- Co4Fe3Ge (space group P4/mmm, tetragonal), at 2 GPa: rev-vdW-DF2 magnetic moment 1.78 μ_B/atom
- RuNiZnCa2 (space group Cm, monoclinic): HISS magnetic moment 0.32 μ_B/atom
- Heusler Co2MnGa (space group Fm-3m): HSE06 magnetic moment 1.87 μ_B/atom; vs measured: saturation moment per atom 1 μB (L21 full Heusler, single crystal, SQUID magnetometry)
- MnBaKCsBr6 (space group P3m1, trigonal): r2SCAN magnetic moment 0.50 μ_B/atom
- B2 HfCo: HSE12 magnetic moment 0.50 μ_B/atom
- rutile VO2, -1% uniaxial strain along [110]: BEEF-vdW magnetic moment 0.33 μ_B/atom
- Co2CdMgO4 (space group R3m, rhombohedral): r2SCAN (remark: not the ground state) magnetic moment 0.75 μ_B/atom
- SnVSSe3 (space group Cm, monoclinic): r2SCAN+SOC magnetic moment 0.17 μ_B/atom
- NiMnO2 (space group Cmmm, orthorhombic): PBEsol magnetic moment 1.10 μ_B/atom
- NbTi3C2N2 (space group Pmm2, orthorhombic): LAK magnetic moment 0.11 μ_B/atom
- SnMnSr2O6 (space group I4/m, tetragonal), +2.4% biaxial strain in the (001) plane: AK13 magnetic moment 0.30 μ_B/atom
- Zr2CoIr3In2 (space group C222), +3% biaxial strain in the (010) plane: LDA magnetic moment 0.06 μ_B/atom
- SrMn2Sn2 (space group I4/mmm): PBEsol magnetic moment 0.00 μ_B/atom
- HfNi5 (space group F-43m): PBEsol magnetic moment 0.05 μ_B/atom
- Mn2CoZn (space group P4mm), -1.5% biaxial strain in the (100) plane: PBEsol (remark: doubtful) magnetic moment 0.35 μ_B/atom
- CuPd3Mn4 (space group P4/mmm, tetragonal): HSE06 (remark: not the ground state) magnetic moment 2.33 μ_B/atom
- CoAuNa2O4 (space group Cm, monoclinic): PBEsol (remark: doubtful: it relaxed to a cell whose proportions differ from the given one's by over 8%) magnetic moment 0.00 μ_B/atom
- CuCrTe4 (space group P2/m, monoclinic), -1.5% biaxial strain in the (100) plane: r2SCAN magnetic moment 0.48 μ_B/atom
- rhombohedral FeLaO3, -3% uniaxial strain along [0001]: HSE06 magnetic moment 1.00 μ_B/atom; vs measured: unstrained FeLaO3 (orthorhombic perovskite, Pnma): saturation moment per atom 0.0088 μB (single crystal, in a saturating field, weak ferromagnetic moment of canted antiferromagnet)
- RuMn3Y2Si4 (space group C222, orthorhombic): HISS magnetic moment 1.25 μ_B/atom
- FeInCaF6 (space group P3m1, trigonal): PBEsol magnetic moment 0.56 μ_B/atom
- Ta2Fe3Ni (space group R-3m): LDA magnetic moment 0.49 μ_B/atom
- Ni3Fe3SbAs2 (space group P-62m, hexagonal): PBEsol+SOC (remark: not the ground state) magnetic moment 0.79 μ_B/atom
- CoRhCaP2 (space group I-4m2, tetragonal): MS-PBEl magnetic moment 0.21 μ_B/atom